First-principles data

We ran PBEsol on zinc-blende ZnSe [F-43m] (+2% biaxial strain in the (111) plane) (remark: without LO-TO splitting) and found that its highest phonon wavenumber at q = 0 (without LO–TO splitting) is 205 cm-1. When unstrained ZnSe (zincblende, F-43m) is measured, the highest zone-centre phonon is 207 cm⁻¹ (Raman scattering).

We ran PBEsol on Al₂BAs₃ [P3m1, #156] ([1-100], [0001] shear strain component = +2.4%) (remark: without LO-TO splitting) and found that its highest phonon wavenumber at q = 0 (without LO–TO splitting) is 629 cm-1.

We ran PBEsol on NbMoN [P3m1] (remark: without LO-TO splitting) and found that its highest phonon wavenumber at q = 0 (without LO–TO splitting) is 494 cm-1.

When ScInAl₂N₄ [P4mm, #99] is calculated with PBEsol (remark: without LO-TO splitting), the highest phonon wavenumber at q = 0 (without LO–TO splitting) is 761 cm-1.

We ran PET-OMAD-S (machine-learned potential) on AgMgPdSn [F-43m, #216] (in the unit cell of LiMgPdSn) (remark: without LO-TO splitting) and found that its highest phonon wavenumber at q = 0 (without LO–TO splitting) is 245 cm-1.

We ran PET-OMAD-S (machine-learned potential) on fluorite-type PtAl₂ (+3% biaxial strain parallel to (110)) (remark: without LO-TO splitting) and found that its highest phonon wavenumber at q = 0 (without LO–TO splitting) is 290 cm-1.

We ran PBE on CsCl-type TiRu (remark: without LO-TO splitting) and found that its highest phonon wavenumber at q = 0 (without LO–TO splitting) is 217 cm-1.

We ran PBEsol on LiHgN [F-43m, #216] (remark: without LO-TO splitting) and found that its highest phonon wavenumber at q = 0 (without LO–TO splitting) is 285 cm-1.

We ran LDA on hcp Ru [P63/mmc] (at 6 GPa) (remark: without LO-TO splitting) and found that its highest phonon wavenumber at q = 0 (without LO–TO splitting) is 281 cm-1.

When rock-salt LaSe [Fm-3m] is calculated with r²SCAN (remark: without LO-TO splitting), the highest phonon wavenumber at q = 0 (without LO–TO splitting) is 180 cm-1.

When MoSb [P-6m2] is calculated with PBEsol (remark: without LO-TO splitting), the highest phonon wavenumber at q = 0 (without LO–TO splitting) is 256 cm-1.

We ran PBEsol on zinc-blende GaSb (under an applied pressure of 1 GPa) (remark: without LO-TO splitting) and found that its highest phonon wavenumber at q = 0 (without LO–TO splitting) is 227 cm-1. Experiment gives GaSb (zinc blende, F-43m) at ambient pressure a highest zone-centre phonon of 225.6 cm⁻¹ (Raman scattering).

When rock-salt LaAs [Fm-3m] is calculated with PBE (remark: without LO-TO splitting), the highest phonon wavenumber at q = 0 (without LO–TO splitting) is 119 cm-1.

When ordered In₀.₅Al₀.₅Sb [R3m, #160] is calculated with PBEsol (remark: without LO-TO splitting), the highest phonon wavenumber at q = 0 (without LO–TO splitting) is 307 cm-1.

When tetragonal CrB [I4₁/amd, #141] is calculated with PBEsol (remark: without LO-TO splitting), the highest phonon wavenumber at q = 0 (without LO–TO splitting) is 840 cm-1.

We ran PBEsol on PbTiO3 [P4mm] (+2.25% biaxial strain in the (001) plane, other dimensions held) (remark: without LO-TO splitting) and found that its highest phonon wavenumber at q = 0 (without LO–TO splitting) is 661 cm-1. In the lab, unstrained PbTiO3 (tetragonal perovskite, P4mm) shows a highest zone-centre phonon of 626.8 cm⁻¹ (ceramic, 300 K, unpolarised Raman).

When GaBPSb [P3m1, #156] (+2% biaxial strain parallel to (0001)) is calculated with PBEsol (remark: without LO-TO splitting), the highest phonon wavenumber at q = 0 (without LO–TO splitting) is 656 cm-1.

We ran PBEsol on ordered ZnSe₀.₂₅Te₀.₇₅ [P-4m2, #115] (remark: without LO-TO splitting) and found that its highest phonon wavenumber at q = 0 (without LO–TO splitting) is 209 cm-1.

When SrCuP [P6₃/mmc, #194] is calculated with PET-OMAD-S (machine-learned potential) (remark: without LO-TO splitting), the highest phonon wavenumber at q = 0 (without LO–TO splitting) is 267 cm-1.

We ran PET-MAD-S 1.6 (machine-learned potential) on ordered Ta₀.₇₅Nb₀.₂₅C [Pm-3m, #221] (remark: without LO-TO splitting) and found that its highest phonon wavenumber at q = 0 (without LO–TO splitting) is 527 cm-1.

We ran PET-OMat-S (machine-learned potential) on rhombohedral Al₄C₃ (remark: without LO-TO splitting) and found that its highest phonon wavenumber at q = 0 (without LO–TO splitting) is 824 cm-1. In the lab, Al4C3 (R-3m) shows a highest zone-centre phonon of 864.4 cm⁻¹ (powder, Raman).

When ZrSiC₂ [R3m, #160] (under an applied pressure of 20 GPa) is calculated with PBEsol (remark: without LO-TO splitting), the highest phonon wavenumber at q = 0 (without LO–TO splitting) is 862 cm-1.

When scheelite SrWO₄ is calculated with PBEsol (remark: without LO-TO splitting), the highest phonon wavenumber at q = 0 (without LO–TO splitting) is 912 cm-1. Experimentally, it has a highest zone-centre phonon of 921 cm⁻¹ (room-temperature Raman scattering).

When A15 Cr₃Si is calculated with PET-OMAD-S (machine-learned potential) (remark: without LO-TO splitting), the highest phonon wavenumber at q = 0 (without LO–TO splitting) is 419 cm-1.